Calculated properties

| crystal | space group | case | theory | remark | result | observed |
|---|---|---|---|---|---|---|
| Ca2BiSb | R3m | neutral Bi self-interstitial, 32 atoms per supercell | r2SCAN | - | maximum displacement of a host atom from its unrelaxed position 0.316 angstrom | - |
| MgIn2Se4 | P-42m | neutral In vacancy defect, 28 atoms per supercell | LDA | - | total magnetization of the cell 1 Bohr magnetons; max. atomic spin moment ms 0.187 Bohr magnetons | - |
| chalcopyrite MgGeP2 | - | Mg-site Ta, 25% Ta doping | WC | - | calculated largest energy gap near the Fermi level 0.317 eV; calculated HOMO-LUMO gap 0.000 eV | undoped MgGeP2 (sphalerite, F-43m): band gap = 2.0 eV |
| Ta8Ag3Au | P1 | - | HSE06 | doubtful: it includes the strain energy of another functional's geometry | ΔEf 0.2 eV atom⁻¹ | - |
| ScTiCo2 | - | (110)-oriented film, about 8 Å thick, with magnesium in place of the outermost scandium | HSE06 | - | E_vac − EF 4.2 eV | - |
| Y2MnS4 | Cmc21 | S-site N (site 4 of 4), 1 out of 16 | HISS | not the ground state | calculated largest energy gap near the Fermi level 1.398 eV; calculated HOMO-LUMO gap 0.428 eV; total magnetization of the cell 19 Bohr magnetons; max. atomic spin moment ms 4.549 Bohr magnetons | - |
| CaV4O8 | P1 | neutral O vacancy defect (site 7 of 8), 26 atoms per supercell | PBEsol | doubtful: it relaxed to a cell whose proportions differ from the given one's by over 8% | electronic density of states near the Fermi level (within about 0.4 eV) 0.386 states/eV per atom; spin polarization ratio near the Fermi energy 24.84 %; total magnetization of the cell 5.858 Bohr magnetons; max. atomic spin moment ms 1.204 Bohr magnetons | - |
| Zr2Ta2MoC5 | C2/m | - | HSEsol+SOC | - | electronic density of states near the Fermi level (within about 0.4 eV) 0.222 states/eV per atom | - |
| MgTi3O6 | - | (11-20)-oriented film, thickness ≈ 8 Å, indices referred to the ordered cell | r2SCAN | - | calculated smallest valence-to-conduction band gap at the same k-point 0.321 eV | - |
| CaNb2Pt2 | Fmmm | - | r2SCAN | - | mean atomic volume 21 Å3/atom | - |
| beta-BiTaO4 | - | Ta-site Ni (site 1 of 2), 1 out of 4 | MS-PBEl | - | total magnetization of the cell 1 Bohr magnetons; max. atomic spin moment ms 0.270 Bohr magnetons | - |
| LaRhNiSnAs | P4/nmm | (100) surface, 6.4 Å film | r2SCAN | - | calculated E_gap 0.0 eV | - |
| CrMnRuSb | F-43m | - | PBEsol | doubtful | electronic density of states near the Fermi level (within about 0.2 eV) 0.446 states/eV per atom; average electron speed at the Fermi level 2.001 10⁵ m/s; spin polarization ratio near the Fermi energy 97.68 %; isotropic shear modulus μ (Hill approximation) 86.69 GPa; polycrystalline Young's modulus (Hill) 225.1 GPa; C11 261.8 GPa | - |
| Be2Hf | P6/mmm | - | PBEsol | - | mean atomic volume 13 Å3/atom | - |
| ordered Ga0.5Al0.5N | P4/nmm | neutral Al vacancy defect, 32 atoms per supercell, pure elements as reference | r2SCAN+D3(BJ)-ATM | - | formation enthalpy 7.9 eV | - |
| Mg5Y | P4/mmm | (101) surface, 13.3 Å film | TM | - | E_vac − EF 3.6 eV | - |
| Cd2Hg2STe3 | R3m | Se substituting for S, 1 in 4 | r2SCAN | - | calculated HOMO-LUMO gap 0.000 eV | - |
| Ba2Sr3Pd | Immm | (0 1 0) surface plane, t_film = 11.9 Å | HSE06 | - | E_vac − EF 2.5 eV | - |
| CoPdSi | P4/nmm | (1 0 0) surface plane, t_film = 3.5 Å | PBEsol | - | E_vac − EF 4.9 eV | - |
| HfNbSe3Te | Pm | - | BEEF-vdW | - | electronic density of states near the Fermi level (within about 0.4 eV) 0.515 states/eV per atom | - |
| stishovite (SiO2) | P42/mnm | (1 0 0) surface plane, t_film = 4.2 Å | r2SCAN | - | calculated E_gap 5.5 eV | bulk SiO2 (P42/mnm): optical gap = 8.75 eV (single crystal, 290 K, optical absorption threshold) |
| Li4Zn2SiGeS8 | C2 | - | DD-RSH-CAM | - | optical transition energy (median) 8.570 eV | - |
| Ge4Te3SSe4 | P1 | - | PET-MAD-S 1.6+D3(BJ) (machine-learned potential) | - | ΔEf -0.2 eV atom⁻¹ | - |
| Bi2O3 | Pbcn | (0 1 0) surface plane, t_film = 5.2 Å | HSE06 | - | electron affinity (EA) 1.7 eV | - |
| VCo2Ga | Fm-3m | - | PBEsol+DMFT | - | calculated E_gap 0.0 eV | - |
| Ag2ZnAlF7 | Imma | Cd substituting for Ag (8-fold site), 1 in 8 | r2SCAN | - | lattice constant a 7.178 angstrom; cell length b 10.19 angstrom; lattice parameter c 7.608 angstrom; doped-site bond distance d_avg, averaged over the 8 nearest neighbours 2.468 angstrom; atomic volume change ΔΩ/Ω0 0.296 % | - |
| YMoN3 | C2/c | (0 0 1) surface plane, t_film = 11.5 Å | HSE06 | doubtful: it includes the strain energy of another functional's geometry | γ_surf 1.5 J m-2 | - |
| Ca2Mg3La | P4/mmm | - | HSE06 | - | electronic density of states near the Fermi level (within about 0.4 eV) 0.812 states/eV per atom | - |
| HfTaS2TeSe | - | 2D sheet | r2SCAN | - | E_vac − EF 4.9 eV | - |
| Ca2GaSi | Amm2 | (1 1 0) surface plane, t_film = 8.9 Å | r2SCAN | - | mean nearest-neighbour distance 2.768 angstrom; slab thickness between the outermost nuclei 7.523 angstrom; shortest interatomic distance 2.417 angstrom | - |
| AgAlSe2 | P42/m | (101) surface, 17.2 Å film | PBEsol | - | electron affinity (EA) 3.6 eV | - |
| In5S7 | C2/m | (1 1 0) surface plane, t_film = 3.6 Å | HSE06 | - | electronic density of states near the Fermi level (within about 0.2 eV) 0.387 states/eV per atom | - |